Crystal & Symmetry & System & Theory & Remark & Calculated smallest direct gap [eV] & measured \\
\hline
wurtzite GaP & P6₃mc & - & PBEsol & - & 1.359 & GaP (P63mc): band gap 2.19 eV (nanostructure, film, 10 K, photoluminescence excitation) \\
rhombohedral AlGa₂InO₆ & R3 & -1.5% uniaxial strain along [1-100] & LDA & - & 3.137 & - \\
monoclinic GaInO₃ & Cm & - & r2SCAN & - & 1.929 & GaInO3 (β-Ga2O3 type, C2/m): band gap 3.3 eV (approximate) \\
orthorhombic Cl₃CsCu₂ & Cmcm & +1.6% biaxial strain in the (001) plane, other dimensions held & PBEsol & - & 1.885 & Cl3CsCu2 (Cmcm): optical gap 4.33 eV (film, 90 K, optical absorption) \\
Sc3GaO6 & R3 & +3% biaxial strain in the (11-20) plane, other dimensions held & r2SCAN & - & 4.703 & - \\
WMo3S4Se4 & P3m1 & +2.4% biaxial strain in the (0001) plane, other dimensions held & PBE+D3(BJ) & - & 1.077 & - \\
Sc2Ti2O7 & Fd-3m & - & LDA & - & 2.294 & - \\
LiPb2ReO6 & Fm-3m & - & GW (G0W0 from PBE) & - & 2.214 & - \\
tetragonal Ge₄SnTe₅ & I4/mmm & - & r2SCAN & doubtful: the gap is so narrow that the bands may be crossed or inverted & 0.112 & - \\
paraelectric LiNbO₃ & - & at 9 GPa & PBE+rVV10L & - & 2.774 & LiNbO3 (R3c) at ambient pressure: smallest direct gap 4.0 eV (single crystal, 298 K, direct transition) \\
ZrTi3O8 & C222 & -1.6% uniaxial strain along [001] & PBE & - & 2.306 & - \\
trigonal C₆GeSi₅ & P3m1 & +3% uniaxial strain along [11-20], other dimensions held & HSE06@PBE & - & 4.082 & - \\
monoclinic Mg₃Te₈Zn₅ & Pm & - & LAK & - & 2.279 & - \\
monoclinic GaInN₃Sc & Cm & +0.8% biaxial strain in the (100) plane & PBEsol & - & 1.374 & - \\
monoclinic PtS₄Sn & P2/m & - & PBE0@PBE & - & 2.310 & - \\
tetragonal N₈Si₅Zr & I-4 & -0.8% uniaxial strain along [100] & HSE06@PBE & - & 4.570 & - \\
tetragonal HgTe₂Zn & P-4m2 & -4.5% uniaxial strain along [001] & HSE06@PBE & - & 0.844 & - \\
BiSb₃Se₂Te₄ & - & 2D sheet, +1.6% uniaxial strain in its plane, at right angles to a shortest lattice vector, other dimensions held & PBE & - & 0.935 & - \\
GeSiO4 & C2221 & +2.4% shear strain between [010] and [100] & HSE06@PBE & - & 5.943 & - \\
trigonal GaIn₃S₂Se₂ & P3m1 & +3% biaxial strain in the (0001) plane, other dimensions held & PBE+D3(BJ) & - & 0.397 & - \\
Ge₂SSe & - & 2D sheet, +2% biaxial strain in its plane & r2SCAN & doubtful: it relaxed to a cell whose proportions differ from the given one's by over 8% & 2.143 & - \\
cubic double perovskite Ba₂BiO₆Ta & - & +1% uniaxial strain along [001] & PBEsol & - & 2.591 & Ba2BiO6Ta (R-3): band gap 3.2 eV (film, 40 nm, optical absorption) \\
orthorhombic BiF₁₂K₂Sb & Cmmm & - & HSEsol & - & 5.216 & - \\
monoclinic Br₆CsGe₂Rb & Pm & - & PBE0@PBE & - & 4.933 & - \\